DFT results

| Crystal | Space group | Case | expt. | Method | Remark | Result |
|---|---|---|---|---|---|---|
| CdGaON | Pca21, #29 | - | - | r²SCAN | - | average volume per atom 13.4 Å³ per atom |
| Rb6Si2O7 | P21/c, #14 | - | - | r²SCAN | - | shear modulus μ 20 GPa; modulus of elasticity 52 GPa |
| NaLiNi2I2O12 | P2 | - | - | r2SCAN+U+rVV10 | - | shear modulus μ 43 GPa; modulus of elasticity 110 GPa |
| KSbTe2 | R-3m, #166 | - | - | G0W0@r2SCAN (with r2SCAN's spin-orbit coupling added) | - | calculated minimum direct band gap (G0W0+SOC) 1.55 eV; calculated energy of the minimum direct gap above Eg in G₀W₀ with SO coupling 0.38 eV |
| NdMg5Ni | Cmcm, #63 | - | - | PBEsol | 4f moments left out | net spin moment 0.00 Bohr magnetons per atom |
| CsK(ClO4)2 | R-3m, #166 | - | - | r²SCAN | - | average volume per atom 17.1 Å³ per atom |
| thallium indium disulfide-II | R-3m, #166 | - | volume 23.39 Å³/atom (diffraction) | r2SCAN+rVV10 | - | average volume per atom 23.8 Å³ per atom |
| Ca2GeO4 (calcium orthogermanate) | Pnma, #62 | - | density 3.53 g/cm³ (γ, olivine type) | r²SCAN | - | D_calc 3.56 g/cm3; decomposition energy (negative if stable) -34 meV/atom; E_coh per atom 5.55 eV/atom |
| Hf2TiN | Immm | - | - | r²SCAN | - | D_calc 10.74 g/cm3; decomposition energy (negative if stable) 59 meV/atom; E_coh per atom 6.62 eV/atom; N(EF) 0.45 per eV per atom |
| W8Mo(1 1 0) surface | I4/mmm, #139 | sites: 2 | - | the study of adsorption in the RPA (on RPBE's orbitals and structures) | - | RPA site-preference energy of CO (top minus best other site) 0.09 eV |
| Zr2Au3Al4(0 2 1) surface | Cmce, #64 | - | - | r²SCAN | - | work function φ 4.53 eV |
| Na2BeSe2 | Ibam, #72 | - | - | HSE06 | - | calculated band gap 3.91 eV |